crystal & space group & system & theory & remark & result & measured \\
\hline
KCu3O2 & R-3m & - & MACE-MPA-0 (machine-learned potential) & - & formation enthalpy -0.69 eV/atom & - \\
ScInN2 & R-3m & - & PET-MAD-S 1.6 (machine-learned potential) & - & atomic volume 11.9 Å^3/atom & - \\
LaBiAl2O6 & P4_2/mcm & -3% biaxial strain in the (001) plane, other dimensions held & r²SCAN+D3(BJ) & - & electron band mass 0.44 m₀ & - \\
RuO2 & Fm-3m & - & MACE-MPA-0 (machine-learned potential) & - & energy relative to the Pa-3 phase 203.1 meV per atom & - \\
HgZn3Se2Te2 & Pmm2 & - & optB88-vdW & - & computed electronic band gap 0.36 eV & - \\
MoZr2N3 & P-3m1 & - & PET-MAD-S 1.6 (machine-learned potential) & - & atomic volume 11.5 Å^3/atom & - \\
SiO2 & C2 & -1% uniaxial strain along [010] & GGA-PBEsol & - & electron band mass 0.59 m₀ & SiO2 (amorphous): electron mass 0.5 m_e (film, tunnelling effective mass, thermally grown thin oxide, Fowler-Nordheim tunnelling) \\
ZrO2 & P4_2/nmc & +3% uniaxial strain along [110] & GGA-PBEsol & - & unit-cell edge length a 3.628 Å; c-axis lattice parameter 5.159 Å; volumetric mass density 6.030 g cm⁻³; average nearest-neighbor distance ⟨dNN⟩ 2.086 Å; shortest Zr–X distance (X in the first shell) 2.086 Å; distance from Zr to its farthest first-shell neighbor 2.086 Å & unstrained ZrO2 (P42/nmc): a = 3.599, c = 5.159 Å (powder X-ray diffraction); unstrained ZrO2 (tetragonal, P42/nmc): density 6.1 g/cm³ \\
AlBN2 & Amm2 & at 1.5 GPa & rVV10 & - & atomic volume 11.0 Å^3/atom & - \\
WSSe & P-6m2 & - & GFN1-xTB (tight binding) & - & computed electronic band gap 1.26 eV & WSSe (P3m1): optical gap 1.9 eV (film, 1 layer, 0 K, photoluminescence) \\
Ga3ScO6 & Cm & - & GGA-PBE & - & computed electronic band gap 2.50 eV & - \\
CdZn6O7 & Imm2 & +1.6% biaxial strain in the (010) plane & DFT-LDA & doubtful: the gap is so narrow that the bands may be inverted & electron band mass 0.07 m₀ & - \\
Hf2Zr2C3N & R-3m & - & optB88-vdW & - & electronic density of states near the Fermi level (within about 0.2 eV) 0.148 states/eV per atom & - \\
1T-SnSe2 & P-3m1 & - & DFT-LDA & - & bulk modulus B0 47 GPa & - \\
SbB2N3 & C2/m & - & HSE & - & computed minimum direct energy gap 1.204 eV & - \\
Pb2MoO5 & C2/m & - & GGA-PBEsol & - & atomic volume 17.2 Å^3/atom & volume 16.98 Å³/atom (diffraction) \\